Mn3FePd4 (Cmmm) was studied in r2SCAN, where its volume equals 15 Å³ per atom.
Within HSE06, LaMnF6 (C2/c) is found to have a volume of 15 Å³ per atom.
Within r2SCAN, MoFe3Al6Si2 (P4/mmm) is found to have a volume of 13 Å³ per atom.
ThMnSiH (P4/nmm) was studied in r2SCAN, where its volume equals 16 Å³ per atom.
Within r2SCAN, SrHg (Pm-3m) is found to have a volume of 31 Å³ per atom. In the lab, it shows a volume of 30.93 Å³/atom (diffraction).
Rb2ZnSb2Te5 (P21/m) was studied in HSEsol, where its volume equals 35 Å³ per atom.
CuNbO4 (P21/c) was studied in r2SCAN, where its volume equals 13 Å³ per atom.
Within r2SCAN, La8Fe4Ti4As3N12S (P4mm) is found to have a volume of 16 Å³ per atom.
Within r2SCAN, C-type Y2O3 is found to have a volume of 15 Å³ per atom. When Y2O3 (Ia-3) is measured, the volume is 15.07 Å³/atom (298 K, diffraction).
Within r2SCAN, Ta11Au2C9 (R3m) is found to have a volume of 12 Å³ per atom.
Mo3CrC3 (Pmm2) was studied in r2SCAN, where its volume equals 11 Å³ per atom.
Ta2Te5 (C2/m) was studied in r2SCAN+rVV10, where its volume equals 27 Å³ per atom.
Fe2ScSbS5 (C2/m) was studied in r2SCAN+rVV10, where its volume equals 21 Å³ per atom.
Mg15Mo4O21 (P63/mcm) was studied in r2SCAN+U, where its volume equals 10 Å³ per atom.
Mg4SnB2 (I4/mmm) was studied in r2SCAN, where its volume equals 20 Å³ per atom.
ZrWO4 (Imm2) was studied in r2SCAN, where its volume equals 12 Å³ per atom.
Within r2SCAN, ZnIn2As2Te (Imm2) is found to have a volume of 29 Å³ per atom.
CuHgCl4 (P21/c) was studied in r2SCAN+rVV10, where its volume equals 22 Å³ per atom.
Within r2SCAN, BaBiCuF7 (P1) is found to have a volume of 14 Å³ per atom.
Within r2SCAN, Ca3IrO6 (P21/c) is found to have a volume of 13 Å³ per atom.
Within r2SCAN, MoCu6 (P-1) (no spin) is found to have a volume of 12 Å³ per atom.
Within r2SCAN, LiFeGe (F-43m) is found to have a volume of 16 Å³ per atom.
Within r2SCAN+rVV10, CuAsF5 (P21) is found to have a volume of 14 Å³ per atom.
FeGaB (Cmcm) was studied in r2SCAN, where its volume equals 10 Å³ per atom.
Within r2SCAN, Li2Cu2O3 (C2) is found to have a volume of 9 Å³ per atom.
GeNbO4 (R-3m) was studied in r2SCAN, where its volume equals 12 Å³ per atom.
Sr2YSnN3 (P21/m) was studied in r2SCAN, where its volume equals 19 Å³ per atom.
Within PBEsol, Mg3Hf2Ta2O2N6H2 (R-3m) is found to have a volume of 10 Å³ per atom.
CoNi (Fd-3m) was studied in r2SCAN, where its volume equals 11 Å³ per atom.
BiRh3S6 (Pnma) was studied in r2SCAN+rVV10, where its volume equals 18 Å³ per atom.
Within r2SCAN, B2 MnZn is found to have a volume of 14 Å³ per atom. Experiment gives it a volume of 14.47 Å³/atom (diffraction).
Within r2SCAN+rVV10, ZnBeTe2 (P-4m2) is found to have a volume of 25 Å³ per atom.